DFT results

[HSE06 hybrid DFT] tetragonal Zr₈Cu₂FeNi in P422, tetragonal, applied [001]–[110] shear of +1.8%: density of states within about 0.4 eV of the Fermi level = 0.838 states/eV per atom, energy relative to the unstrained cell = 0.373 meV/atom, shear stress = 0.371 GPa
[r2SCAN meta-GGA] rhombohedral HgSe in R3m, rhombohedral: bulk modulus = 50 GPa [expt.: HgSe (F-43m): bulk modulus = 51.66 GPa (ultrasonic elastic constants)]
[HSE06 hybrid DFT] TiInF6 in R-3m: magnetic moment = 0.1 μB/atom
[r2SCAN meta-GGA] InAl5P2As4 in P3m1, -1% biaxial strain in the (0001) plane: hole mass (harmonic mean over directions) = 0.311 m_e, median energy of the optical transitions = 4.899 eV, energy relative to the unstrained cell = 2.508 meV/atom, mean in-plane stress, positive in tension = -1.768 GPa
[r2SCAN meta-GGA] tetragonal LaCoGe in P4/nmm, tetragonal, ferromagnetic (remark: doubtful: it relaxed to a cell whose proportions differ from the given one's by over 8%): magnetic moment = 0.5 μB/atom
[HSE06 hybrid DFT] cubic Sr₂ScBiO₆ in Fm3̄m, cubic: lattice constant a = 8.236 Å, density = 6.245 g/cm³, mean distance to the nearest neighbour = 2.226 Å
[N12] rhombohedral MnGe₃Te₄ in R3̄m, rhombohedral: formation energy = 0.0 eV/atom
[rev-vdW-DF2] monoclinic P₂TeSeS in C2/m, monoclinic: density = 4.275 g/cm³, mean distance to the nearest neighbour = 2.322 Å, lattice constant a = 19.94 Å, lattice constant b = 3.705 Å, lattice constant c = 6.487 Å, β of the conventional cell = 103.0 °
[vdW-DF-C09] orthorhombic LaAg₃AuSi₂ in Amm2, orthorhombic (remark: doubtful: the k-mesh, or the interpolation on it, may be too coarse): density of states within about 0.2 eV of the Fermi level = 0.314 states/eV per atom
[r2SCAN meta-GGA] tetragonal Sb₄GaN₄As in I4̄m2, tetragonal: density = 6.174 g/cm³, mean distance to the nearest neighbour = 2.150 Å, lattice constant a = 3.200 Å, lattice constant c = 36.13 Å, mean distance from the Sb site to its first shell of neighbours = 2.386 Å
[HSE12s] hexagonal La₃FeGaS₇ in P6₃, hexagonal, ferromagnetic: computed band gap = 3.3 eV
[r²SCAN+rVV10] trigonal Zr₅Se₈Te₂ in P3m1, trigonal, -3% biaxial (0001) strain at constant perpendicular cell length: mean distance to the nearest neighbour = 2.698 Å, shortest distance from Se to its first shell of neighbours = 2.649 Å, longest distance from Se to its first shell of neighbours = 2.679 Å
[r2SCAN meta-GGA] monoclinic CrIrZn₄ in C2/m, monoclinic (remark: not the ground state): magnetic moment = 0.0 μB/atom
[r2SCAN meta-GGA] monoclinic Si₅Te₆ in C2/m, monoclinic, at the lattice parameters of Si₅Se₆: density of states within about 0.4 eV of the Fermi level = 0.312 states/eV per atom
[DFT (PBEsol)] Mg3PtPd8 in R-3m (remark: without LO-TO splitting): highest zone-center phonon = 323 cm-1
[GFN1-xTB (tight binding)] trigonal InGaP₂ in P3m1, trigonal, -4.5% biaxial strain parallel to (0001): energy relative to the unstrained cell = 46.34 meV/atom, mean in-plane stress, positive in tension = -7.191 GPa